Calculated properties

Ag2Cd in I4/mmm was studied in PBEsol (remark: without LO-TO splitting), where its ω_max(Γ) equals 138 1/cm.
Al2InP2As in Imm2 was studied in PET-OMAD-S (machine-learned potential), where its compression modulus equals 71 GPa.
Within optB86b-vdW, ZnSnO2 in P3m1 (remark: doubtful: it includes the strain energy of another functional's geometry) is found to have a heat of formation of -1.30 eV per atom.
Within r²SCAN, Sc3Si2N3O4 in I-4m2 (pressure: 10 GPa) is found to have a lattice parameter along the a axis of 3.456 Å, a c-axis lattice parameter of 18.34 Å, a ρ_calc of 4.503 g/cm^3, a mean distance to the closest neighbouring atom of 1.893 Å, a distance from scandium to the closest atom in its first coordination shell of 2.022 Å and a largest Sc–ligand distance in the first coordination shell of 2.664 Å.
Ti2Si3C5 in P3m1 (+0.5% uniaxial strain parallel to [0001]) was studied in PBEsol, where its computed minimum direct band gap equals 1.179 eV.
InGaN2 in P3m1 was studied in GW (G0W0 from PBE), where its computed minimum direct band gap equals 0.933 eV. Experiment gives In0.5Ga0.5N (alloy, wurtzite, P63mc) a band gap of 1.75 eV (film, 295 K, optical absorption).
Within PBEsol, ScBN2 in P4/mmm (remark: doubtful) is found to have a D(E) averaged from about 0.2 eV below to about 0.2 eV above E_F of 0.169 states/eV per atom.
Within MACE-MPA-0 (machine-learned potential), SnSiO4 in P-3m1 is found to have an atomic volume of 22.3 A^3/atom.